DFT results

## rutile GeO2 [P42/mnm], +0.5% biaxial strain in the (001) plane
PBE+D3(BJ) results
cell volume per atom: 9.8 Å³ per atom
measured: unstrained GeO2 (P42/mnm): volume = 9.22 Å³/atom (diffraction)

## A7 Sb
DFT-PBE results
cell volume per atom: 32.5 Å³ per atom
measured: volume = 30.14 Å³/atom (diffraction)

## barium nitride Ba2N [R-3m]
MACE-MPA-0 (machine-learned potential) results
cell volume per atom: 35.9 Å³ per atom
measured: volume = 35.03 Å³/atom (293 K, diffraction)

## palladium platinum germanide PdPtGe [I-4m2]
DFT-PBEsol results
cell volume per atom: 16.2 Å³ per atom

## hexagonal TiB2, at 2.5 gigapascals
DFT (LDA) results
cell volume per atom: 8.1 Å³ per atom
measured: TiB2 (P6/mmm) at ambient pressure: volume = 8.55 Å³/atom (diffraction)

## zinc-blende InP, -1.5% biaxial strain parallel to (001)
Vashishta (force field) results
cell volume per atom: 24.9 Å³ per atom
measured: unstrained InP (F-43m): volume = 25.27 Å³/atom (diffraction)

## RhPtAl2 [P4/mmm]
PET-OMat-S (machine-learned potential) results
cell volume per atom: 14.1 Å³ per atom

## LaGa2 intermetallic [P6/mmm]
PBE+rVV10L results
cell volume per atom: 23.8 Å³ per atom
measured: volume = 23.79 Å³/atom (diffraction)

## AlBN2 [P-4m2], +1.5% biaxial strain parallel to (001)
DFT (LDA) results
cell volume per atom: 8.1 Å³ per atom

## nickel selenide NiSe2 [Pa-3]
DFT-PBEsol results
cell volume per atom: 16.5 Å³ per atom
measured: volume = 17.67 Å³/atom (diffraction)

## NaMg5 intermetallic [P-62m]
DFT-r2SCAN results
cell volume per atom: 23.9 Å³ per atom

## rock-salt SrTe
DFT-PBEsol results
cell volume per atom: 36.1 Å³ per atom

## antiperovskite Sc3InC [Pm-3m]
DFT-r2SCAN results
cell volume per atom: 18.7 Å³ per atom

## Al2AsSb [P-4m2], +1.5% biaxial strain parallel to (001)
PET-OMat-S (machine-learned potential) results
cell volume per atom: 27.2 Å³ per atom

## A15 V3Si, at 6 gigapascals
PET-OMat-S (machine-learned potential) results
cell volume per atom: 12.6 Å³ per atom
measured: V3Si (Pm-3n) at ambient pressure: volume = 13.30 Å³/atom (diffraction)

## B1 TaC, at 5 gigapascals
PET-OMAD-S (machine-learned potential) results
cell volume per atom: 10.8 Å³ per atom
measured: TaC (Fm-3m) at ambient pressure: volume = 11.04 Å³/atom (diffraction)

## rock-salt HfC [Fm-3m]
DFT-r2SCAN results
cell volume per atom: 12.5 Å³ per atom

## zinc-blende GaAs
DFT-PBE results
cell volume per atom: 24.2 Å³ per atom
measured: volume = 22.59 Å³/atom (diffraction)

## fluorite-type SrF2
PBE+D3(BJ) results
cell volume per atom: 16.7 Å³ per atom
measured: volume = 16.26 Å³/atom (diffraction)

## Al2Mo intermetallic [P4/mmm]
DFT (LDA) results
cell volume per atom: 18.3 Å³ per atom

## delta-TiCu [P4/mmm]
MACE-MPA-0 (machine-learned potential) results
cell volume per atom: 14.4 Å³ per atom
measured: volume = 14.08 Å³/atom (diffraction)

## zinc-blende AlP, uniaxial [111] strain of +1%
DFT-PBEsol results
cell volume per atom: 20.6 Å³ per atom

## cubic Li3Sb, uniaxial [111] strain of -1.5%
DFT-r2SCAN results
cell volume per atom: 17.2 Å³ per atom
measured: unstrained Li3Sb (Fm-3m): volume = 17.64 Å³/atom (diffraction)

## cristobalite-type BPO4 [I-4], at 8 GPa
rVV10 results
cell volume per atom: 9.5 Å³ per atom
measured: BPO4 (I-4) at ambient pressure: volume = 10.38 Å³/atom (diffraction)

## BeSO4 [I-4], -2% biaxial strain in the (001) plane
DFT-PBEsol results
cell volume per atom: 11.5 Å³ per atom
measured: unstrained BeSO4 (I-4): volume = 11.59 Å³/atom (diffraction)

## face-centered cubic Pd, -3% biaxial strain parallel to (001)
GFN1-xTB (tight binding) results
cell volume per atom: 15.7 Å³ per atom
measured: unstrained Pd (Fm-3m): volume = 14.75 Å³/atom (diffraction)

## C40 VSi2 [P6222]
DFT-PBEsol results
cell volume per atom: 12.5 Å³ per atom
measured: volume = 12.82 Å³/atom (diffraction)

## hcp Cd [P63/mmc], at 4 gigapascals
WC results
remark: doubtful: the cell's symmetry or starting geometry may have kept it from a lower structure
cell volume per atom: 19.4 Å³ per atom
measured: Cd (P63/mmc) at ambient pressure: volume = 21.59 Å³/atom (diffraction)

## V [Im-3m], +0.75% biaxial strain parallel to (110)
MACE-MPA-0 (machine-learned potential) results
cell volume per atom: 13.3 Å³ per atom
measured: unstrained V (Im-3m): volume = 13.72 Å³/atom (diffraction)

## 2H-ZnS, at 4 gigapascals
PBE+rVV10L+U results
cell volume per atom: 18.2 Å³ per atom
measured: ZnS (P63mc) at ambient pressure: volume = 19.81 Å³/atom (diffraction)

## Pb [Fm-3m]
DFT-PBE results
cell volume per atom: 31.8 Å³ per atom
measured: volume = 30.33 Å³/atom (diffraction)

## MAX-phase Ti2AlN, -2.4% biaxial strain parallel to (0001)
WC results
cell volume per atom: 12.5 Å³ per atom